First-principles data

We ran r²SCAN+rVV10 on hexagonal rubidium cobalt trichloride (P6_3/mmc) and found that its maximum local magnetic moment is 2.58 Bohr magnetons and its saturation magnetisation μ_0M_s is 0.00 T. In the lab, it shows an ordered moment of 3.19 μB (for Co, give or take 0.14, the moment's component along c, at 1.5 K, by neutron diffraction, on a powder). We ran DFT-r2SCAN on tetragonal Cs2CuF4 (I4/mmm) and found that its maximum local magnetic moment is 0.75 Bohr magnetons, its saturation magnetisation μ_0M_s is 0.00 T and its energy advantage of parallel spin alignment over the best alternative arrangement is -4 meV per magnetic atom. When tetragonal BeCoFeV (P4/nmm) is calculated with DFT-r2SCAN, the maximum local magnetic moment is 0.24 Bohr magnetons, the saturation magnetisation μ_0M_s is 0.01 T and the absolute spin polarisation at the Fermi level is 51 %. When tetragonal Ni3Ta2 (I4/mmm) is calculated with DFT-r2SCAN, the maximum local magnetic moment is 0.45 Bohr magnetons, the saturation magnetisation μ_0M_s is 0.18 T, the absolute spin polarisation at the Fermi level is 4 % and the energy advantage of parallel spin alignment over the best alternative arrangement is 4.4 meV per magnetic atom. When monoclinic Fe2Lu3Na5O10 (C2/m) is calculated with r²SCAN+U (remark: the magnetic order is undecided), the maximum local magnetic moment is 3.99 Bohr magnetons, the saturation magnetisation μ_0M_s is 0.48 T and the energy advantage of parallel spin alignment over the best alternative arrangement is 0.0 meV per magnetic atom. When orthorhombic GdLiSrTe3 (Cmcm) is calculated with DFT-PBE, the maximum local magnetic moment is 6.91 Bohr magnetons, the saturation magnetisation μ_0M_s is 0.00 T and the energy advantage of parallel spin alignment over the best alternative arrangement is -3 meV per magnetic atom. We ran r²SCAN+U on NaCo3O6·2H2O (C2/m) and found that its maximum local magnetic moment is 1.05 Bohr magnetons, its saturation magnetisation μ_0M_s is 0.00 T and its energy advantage of parallel spin alignment over the best alternative arrangement is -22 meV per magnetic atom. We ran r²SCAN+rVV10 on Li2CrTiO4 (Imma) and found that its maximum local magnetic moment is 2.26 Bohr magnetons, its saturation magnetisation μ_0M_s is 0.33 T, its absolute spin polarisation at the Fermi level is 100 % and its energy advantage of parallel spin alignment over the best alternative arrangement is 31 meV per magnetic atom.